Simulation summary

Formula, Symmetry, System, Method, Computed band-gap energy [eV], observed
Sr2InSi, Amm2, -, HSE, 0.0, -
AlGa2P2Sb, #8, +1% biaxial strain in the (100) plane, HSE, 1.5, -
ZnSbP, #156, -, HSE, 0.0, -
GdAgO, #129, -, PBEsol+SOC, 0.0, -
RuPSe, #14, +2.25% biaxial strain in the (001) plane, MN12-SX, 1.0, -
Ru2RhAl3, Cmmm, on the lattice of Ru2NiAl3, HISS, 0.0, -
SiS2, #33, +0.75% biaxial strain in the (001) plane, TPSS, 3.4, -
CaIr2SiGe, #107, +1% biaxial strain in the (100) plane, MS1, 0.0, -
Mg3BAsO3, #194, -, HSE, 1.5, -
In2Bi2Te5, #164, -, r²SCAN+D4, 0.0, -
ZrSi2, #63, -, HSE12s+SOC, 0.0, "band gap 0 eV (metallic, no gap)"
MoPdSe4, #14, -, HSE, 0.0, -
BeGeN2, I-42d, "+1.6% biaxial strain in the (100) plane, other dimensions held", DSH, 4.9, "unstrained BeGeN2 (Pmc21): band gap 4.9 eV (powder, diffuse reflectance)"
ZrNbAs, #139, -, HSE, 0.0, -
Al5NPAs3, #8, -, r²SCAN, 1.0, -
NbS, #62, on the lattice of VS, HSE, 0.0, -
In4NP3, #38, -, SCAN+rVV10, 0.0, -
Mg2TiCu, #139, -, HSE, 0.0, -
HfFe5, #216, at 7.5 GPa, HSE, 0.0, -
ScB3N4, #115, on the lattice of AlB3N4, HSE, 1.5, -
BeZnGe2As4, I-42m, -, vdW-DF3-opt2, 0.0, -
Sc2Co3Ga, R-3m, +0.5% uniaxial strain along [1-100], HSE, 0.0, -
La2Ag2Al, #71, on the lattice of Ca2Ag2Al, HSE, 0.0, -
SrBiBS4, C2/m, +2.4% biaxial strain in the (100) plane, r²SCAN, 2.2, -